Computed values

Q: What does r²SCAN+rVV10 give for the (40-1) facet of NbMoTe3I (C2/m)?
A: The surface formation energy is 0.25 J/m^2.

Task: estimate the HSE06 result for Ca4Ni3O10 (Pbca).
Answer: computed minimum direct band gap 0.66 eV

Task: estimate the r²SCAN result for RbBa4O4 (I4/m) (remark: the magnetic order is undecided).
Answer: total magnetic moment per atom 0.10 μ_B/atom

Experiment gives Tl2O (R-3m) a formation enthalpy of -43.18 kcal/mol (298 K).
Q: What does optB86b-vdW give for Tl2O (P-3m1)?
A: The E_f is -0.64 eV atom⁻¹.

Task: estimate the r²SCAN+rVV10 result for ThTe4 (P21/m).
Answer: V/N 38.4 Å³ per atom

Task: estimate the rev-vdW-DF2 result for NaPtAsS2 (Cmc21).
Answer: E_f -0.61 eV atom⁻¹

Task: estimate the r²SCAN+U result for schafarzikite-type NiSb2O4.
Answer: total magnetic moment per atom 0.00 μ_B/atom

Task: estimate the r²SCAN+rVV10 result for MgIn2SnAs4 (I-42m).
Answer: ρ_calc 5.03 g/cm^3, E_hull (compound itself excluded from the hull) 0 meV/atom and cohesive energy (E_coh) 3.23 eV atom⁻¹

In the lab, LaPO4 (P21/c) shows a shear modulus of 51 GPa (polycrystal) and a Young's modulus of 133 GPa (monazite).
Q: What does r²SCAN give for monoclinic LaPO4?
A: The G is 53 GPa and the Young's modulus is 139 GPa.

Task: estimate the r²SCAN result for the (11-23) facet of Sc2MnAl3 (R-3m).
Answer: workfunction 3.92 eV

Q: What does r²SCAN+rVV10 give for LaBi5O9 (Cm)?
A: The ρ_calc is 8.89 g/cm^3, the E_hull (compound itself excluded from the hull) is 73 meV/atom and the cohesive energy (E_coh) is 4.54 eV atom⁻¹.

Task: estimate the the study of doping limits (r²SCAN, against HSE06's band edges) result for Ag2GaAlO4 (P-3m1).
Answer: p-type dopability limit above the valence band edge -0.41 eV